Calculated properties

PBEsol run on Sr2Pb2ZrSnTi2O12 in I4mm, tetragonal finished: formation enthalpy = -2.64 eV atom⁻¹
PBEsol run on ordered Hf0.5Ti0.5O2 in I41md, tetragonal finished: cell parameter a = 6.681 angstrom, c-axis length = 6.165 angstrom, volumetric mass density = 7.009 g/cc, mean distance to the closest neighbouring atom = 1.968 angstrom, separation of the closest pair of atoms = 1.939 angstrom [measured: Hf0.5Ti0.5O2 (Pbcn): density = 7.21 g/cm³]
PBEsol run on WSi2, (001) film, about 8 Å thick finished: WF = 4.53 eV
r²SCAN run on ordered W0.5Mo0.5Te2, two-dimensional (2D) nanosheet finished: density of electronic states g(E) within roughly 0.4 eV on either side of the Fermi level = 0.200 states/eV per atom
r²SCAN+SOC run on silver thallium selenide AgTlSe in Pnma, orthorhombic (remark: doubtful: it includes the strain energy of another functional's geometry) finished: formation enthalpy = -0.27 eV atom⁻¹ [measured: formation enthalpy = -74.3 kJ/mol, or -0.2567 eV/atom (298 K, EMF)]
PBEsol run on ordered Mg0.5Cd0.5TiO3 in R3, rhombohedral finished: cell parameter a = 5.156 angstrom, c-axis length = 14.24 angstrom
WC run on Ti8CN7 in Cmmm finished: density of electronic states g(E) within roughly 0.4 eV on either side of the Fermi level = 0.390 states/eV per atom
PBE+D3(BJ) run on Ge, (111) slab, 13.1-Å-thick slab passivated with hydrogen (remark: doubtful: it includes the strain energy of another functional's geometry) finished: excess energy per unit surface area vs. the bulk and free H2 molecules = 0.436 J/m2
PBEsol run on calcium telluride CaTe2 in Pa-3, cubic, As-for-Te substitution (As_Te), 1 of 16 replaced finished: total spin moment ms of the cell = 0.999 μB, maximum atom-resolved spin moment = 0.249 μB
LDA run on HfSSe in P3m1, trigonal, two-dimensional (2D) nanosheet, 2-layer-thick film (remark: doubtful) finished: VBM depth below vacuum = 5.84 eV
r²SCAN run on Al6P2SbAs3 in Cm, monoclinic finished: volumetric mass density = 3.427 g/cc, mean distance to the closest neighbouring atom = 2.428 angstrom, cell parameter a = 17.51 angstrom, lattice parameter b = 4.025 angstrom, c-axis length = 8.059 angstrom, conventional unit-cell parameter β = 103.3 degrees
r²SCAN run on ferroelectric LiTaO3 in R3c, Mg substituting for Li, 1 in 8 finished: cell parameter a = 5.157 angstrom, c-axis length = 13.86 angstrom, mean distance between the dopant and its 6 nearest neighbours = 2.105 angstrom, relative change in volume per atom = 1.079 %